Calculated properties

| Formula | Symmetry | Case | expt. | Method | Remark | Result |
|---|---|---|---|---|---|---|
| CH2CO* + O* -> CHCO* + OH* on Ru (10-15) | - | - | - | harmonic transition-state theory on rev-vdW-DF2 | this method missed its lab check on barriers; a lower path, on which other bonds change too, may exist | 200 °C forward rate constant per site at unit coverages, log10(k/s⁻¹) -3.6; 300 °C forward rate constant per site at unit coverages, log10(k/s⁻¹) -0.7; 400 °C forward rate constant per site at unit coverages, log10(k/s⁻¹) 1.4; base-10 logarithm of the per-site reverse rate constant in s⁻¹ at 300 °C and unit coverages -1.4 |
| vanadium silicide (VSi2) | P6222 | (20-21) surface, outer planes as cut: VSi2/Si/VSi/VSi2 at depths of 0.0/0.6/0.7/1.3 Å | VSi2 (P6422): work function = 4.63 eV (photoemission in ultrahigh vacuum) | optB88-vdW//rev-vdW-DF2 | not checked against measurements | work function 4.3 eV |
| β-Si3N4 | - | Ta interstitial, charge +3, spin 1, about S6 symmetry, nucleus: Si with 4 N at 1.69 to 1.78 Å, 2.86 Å from the atom with the most spin, mean of 6 alike | - | DD-PBE0 on HSE06 geometries | the isotropic part lacks core polarization | Fermi-contact hyperfine coupling a for silicon-29 -3.95 MHz; silicon-29 dipolar hyperfine coupling constant (A∥ − A_iso)/2 -0.45 MHz |
| gaseous NbOCl2 | - | name: dichlorooxoniobium | - | ωB97M-V//ωB97X-D3(BJ) | a ground state's spin is unsure; spin-contaminated | anion energy change on optimisation from the neutral molecule's geometry -0.26 eV |
| Mo(110) with 3.6 F per nm² on its terrace | - | etch step *MoOF2 + *F → MoOF3(g) (the Mo is an adatom, and takes F from the terrace), 1.12 nm² cell | - | RPBE//r2SCAN+rVV10 | not checked against measurements; the open-shell product is less sure | overall activation energy with desorption included, taken as the largest climb from any state to a later one 2.66 eV |
| reaction TaI5(g) + 7/3 [AlCl3]2(g) + 7 H2(g) → Al3Ta(s) + 5/3 AlI3(g) + 14 HCl(g) | - | - | - | RPBE//rev-vdW-DF2 | this method missed its lab check, putting depositions too far uphill | E_elec(products) − E_elec(reactants) 13.07 eV; Gibbs free energy of reaction at 200 °C and 1 bar partial pressure of each gas 9.13 eV; Gibbs free energy of reaction at 300 °C and 1 bar partial pressure of each gas 8.33 eV; Gibbs free energy of reaction at 400 °C and 1 bar partial pressure of each gas 7.55 eV |
| chlorine abstraction from CpTiCl3* by AlCl3* to yield CpTiCl2* and AlCl4* on the Al-terminated (110) surface of γ-TiAl | - | - | - | r2SCAN+rVV10//rev-vdW-DF2 | this method puts whole depositions too far uphill; the energy of spin polarization is rev-vdW-DF2's; the slab's lower magnetic state isn't used | reaction energy relative to isolated adsorbed species, without coadsorbate interactions -0.66 eV |
| gas-phase dissociative electron attachment e⁻ + MeNO2 → NO2⁻ + CH3 | - | parent molecule: nitromethane | - | PBE0-D3(BJ)//ωB97X-D3(BJ) | not checked against measurements | reaction threshold energy from thermochemistry at 0 K 0.44 eV |
| Mn substituting for Si at the coincidence interface of C54 TiSi2(001) with Si-terminated 3C-SiC(111) | - | substituting for Si 3.2 Å from the interface plane, one solute atom per 0.59 nm², matched at 3:7 surface cells, rotated by 10.7°, SiC strained by 1.6% and 1%, with a the shortest axis and c the longest | - | r2SCAN meta-GGA | not checked against measurements; an idealized interface, with no sites tried inside the SiC | solute binding energy relative to a substitutional site in bulk TiSi2, negative if bound -1.17 eV |
| magnesium oxide (MgO) | Fm-3m | N–H defect pair (N_O–H_i), trigonal C_3v center, charge q = 0 | - | RPBE at r2SCAN's lattice | - | length of the defect's H-N bond 1.018 Å; H...O separation between the hydrogen of the defect and the closest acceptor it points towards 2.216 Å |
| α-Al2O3 | R-3c | Fe on Al's site | - | HSE06 hybrid DFT | this method missed its lab check | max. stable charge state q 2 e; minimum stable charge q_min -2 e |
| zincblende AlN with 12.5% B cation substitution | - | cell and ions relaxed to zero stress, single Al42B6N48 SQS cell | - | DFT (PBEsol) | not checked against measurements | a-axis lattice parameter 4.285 Å |
| isolated system of one neutral strontium atom and one neutral rhodium atom | - | ΔE = E_pair − ΣE_atom, lowest electronic state identified | - | scalar-relativistic MP2 | not checked against measurements; less sure, as one determinant describes the pair poorly | interaction energy ΔE_int at 1.8 Å -0.355 eV; interaction energy ΔE_int at 2 Å -2.318 eV; interaction energy ΔE_int at 2.2 Å -2.744 eV |
| gaseous c-C4H7F⁺ | - | doublet, cation of: fluorocyclobutane | - | ωB97X-D3(BJ) | - | q_Hirshfeld(F) 0.03 e; CH group charge (Hirshfeld) 0.30 e; lowest net Hirshfeld charge on any CH2 fragment 0.17 e; highest sum of Hirshfeld atomic charges within one CH2 group 0.30 e; Hirshfeld spin density on F 0.10; spin population (Hirshfeld) of the CH moiety 0.28 |
| Hf(NEtMe)4 adsorbed on W(110), with half a layer of O in threefold hollows (2×1) | - | adsorbed without dissociation, 0.59/nm² | - | vdW-DF2 | not checked against measurements; partly dissociated, with a bond stretched by over 18%; at best metastable, as a reacted form is lower in r2SCAN+rVV10 | binding energy to the surface (negative if bound) -1.30 eV |
| P42/nmc Hf0.5Zr0.5O2 containing 3.12 cation% Y, 3.12 cation% Ga and compensating vacancies on 1.56% of O sites | - | cell and ions relaxed to zero stress, single Hf15Zr15YGaO63 SQS cell | - | r2SCAN+rVV10 | this method missed its lab check | E − E_Pca2_1 13.6 meV per formula unit |
| Gd-substituted polar orthorhombic HfO2 with Gd on 6.25% of cation sites and 1.56% of the O sites vacant to compensate it | - | (111) growth plane, +3% biaxial strain, disorder represented by a single quasi-random Hf30Gd2O63 supercell | - | r2SCAN+rVV10 | - | cell volume normalised by the number of cation sites 34.69 Å^3; average anion off-centring along the polar direction, relative to the fluorite sites 0.225 Å; in-plane film stress, averaged over the two in-plane directions (tensile > 0) 8.4 GPa |
| amorphous Ta2O5 slab with a surface OH density of 4.7 nm⁻² bearing the O-Ru(CO)3(tmm·H)* species from addition of Ru(tmm)(CO)3 to O-H* | - | reaction Ru(CO)3(tmm·H)* + H2 → Ru(CO)2(tmm·H)(H2)* + CO, 1.27 nm² surface unit cell | - | rev-vdW-DF2//r2SCAN+rVV10 | not checked against measurements; a lower path may exist; one patch of a glass that a learned potential made; the slab has a lower form | surface reaction barrier starting from the adsorbed state 1.32 eV; apparent barrier (transition state vs. separated reactants) 1.06 eV |
| Lu-doped layered hexagonal GaN (16.7% of cation sites, layers held flat) | - | in-plane lattice fixed to that of wurtzite (0001) at +3% biaxial strain, one Ga40Lu8N48 special quasirandom structure | - | r2SCAN+rVV10 | not checked against measurements | relative energy (wurtzite film = 0) 315.7 meV per formula unit |
| the gas-phase dissociation Se(NMe2)2⁺ → Se(NMe2) + NMe2⁺ | - | - | - | ωB97M-V//ωB97X-D3(BJ) | not checked against measurements; a ground state's spin is unsure; the ion is taken intact, though it has a lower isomer | reaction energy for dissociation at 0 K 3.34 eV |
| gas-phase Al(C2H5)3 + Si2H6 ligand-exchange product complex before dissociation into AlH(C2H5)2 and CH3CH2SiH2SiH3 | - | spin singlet | - | r2SCAN-D4//ωB97X-D3(BJ) | not checked against measurements | ΔH(298 K) relative to separated reactants -32.9 kJ mol⁻¹ |
| amorphous In-Ga-Zn-O (In:Ga:Zn = 4:2:3) | - | Zn atom (bonded to 3 O and 1 H; to 4 O without the defect; 2.07 Å from the defect) at an O vacancy holding one H (charge +1; as H on metal; the missing O was bonded to 2 In and 1 Zn; nearest metals In at 2.0 Å, Zn at 2.1 Å, In at 2.1 Å, Ga at 3.5 Å and In at 3.5 Å) | - | HSE06 on r2SCAN geometries | such values missed their lab check; a learned potential made the glass | C_Q(⁶⁷Zn) 53.6 MHz |
| amorphous SiO2 of ordinary density, built by bond switching | - | reaction Si-O + HF → Si-F + H-O of one molecule with one Si-O bond, at one 1.64 Å bond picked for a low product, with the attacked Si bonded to 4 O, and the leaving O to 2 Si at an angle of 143° to the bond | - | transition-state theory on r2SCAN+rVV10 | not checked against measurements; the glass is a bond-switching model; may be several orders of magnitude too high; no tunnelling or back reaction | intrinsic rate constant at 25 °C with the molecule in place at the bond (log10 of the value in s⁻¹) -2.9; decadic logarithm of the rate in s⁻¹, normalised per bond, with the dissolved molecules in equilibrium with 1 bar of gas at 25 °C -3.7 |
| ruthenium silicide (RuSi) | Pm-3m | off-center substitutional B at the Si site | - | RPBE | not checked against measurements | ΔEf relative to the most stable B site (Ru-rich limit set by E_f = 0 for a native defect) 0.00 eV; ΔEf relative to the most stable B site (Si-rich limit set by E_f = 0 for a native defect) 0.25 eV; defect formation energy relative to the lowest-energy B site, with chemical potentials halfway between their extremes 0.00 eV |